Calculated properties

Ca6SnSe2S6 in Fm-3m, No. 225 by mBEEF -> computed smallest valence-to-conduction band gap at the same k-point 1.749 eV
Sc2Cu2GeSn in P3m1 by DFT-PBEsol -> volume per atom 17.2 Å^3/atom
Bi3SbIn4O12 in Pm, No. 6 by DFT-PBEsol -> shear modulus (VRH average) 55.36 GPa, VRH-averaged elastic modulus E 146.7 GPa, ω_max(Γ) of the simulation cell 552.3 cm^-1, enthalpy of mixing ΔH_mix from the Pnma end members BiInO3 and SbInO3 2.450 meV/atom, polycrystalline Poisson's ratio ν (Hill average) 0.326, isotropic aggregate V_P 4.997 km s⁻¹
scandium sesquisulfide (Sc2S3) in R-3, No. 148, under 0.5 GPa by DFT-PBEsol -> volume per atom 20.9 Å^3/atom
InAl2NAs2 in Cm, No. 8 by DFT-r2SCAN -> near-Fermi-level density of states (DOS, window half-width ≈ 0.2 eV) 0.038 states/eV per atom
RbVCl3 in P63/mmc, No. 194 by DFT-PBEsol (remark: not the ground state) -> highest spin magnetic moment among all atomic sites 1.884 μB [measured: ordered moment = 2.31 μB (for V, extrapolated to 0 K, by neutron scattering)]
Ba2SrCaCd in P4/mmm, No. 123 by DFT-PBEsol (remark: without LO-TO splitting) -> highest optical phonon frequency at Γ 199 cm^-1
CsRb2NbSe3Te in Cm by DFT-r2SCAN -> directionally averaged hole effective mass (harmonic mean) 1.868 m₀, ω_max(Γ) of the simulation cell 319.5 cm^-1
MgIn3O in Pm-3m, No. 221 by N12 -> volume per atom 21.7 Å^3/atom
Zr3ScAg4 in I4mm, No. 107 by AM05 -> computed bandgap 0.00 eV
Ti2Si3 in P63/mmc by DFT-PBEsol -> single-crystal elastic constant C33 224.5 GPa, single-crystal elastic constant C44 122.0 GPa, polycrystalline Poisson's ratio ν (Hill average) 0.303, isotropic aggregate V_P 7.203 km s⁻¹, transverse elastic wave velocity in the polycrystal 3.826 km s⁻¹, elastic Debye temperature θ_D 504.6 K
Cd2HgSeTeS in C2, No. 5 by DFT-PBEsol (remark: doubtful: it relaxed to a cell whose proportions differ from the given one's by over 8%) -> heat of formation -0.40 eV atom⁻¹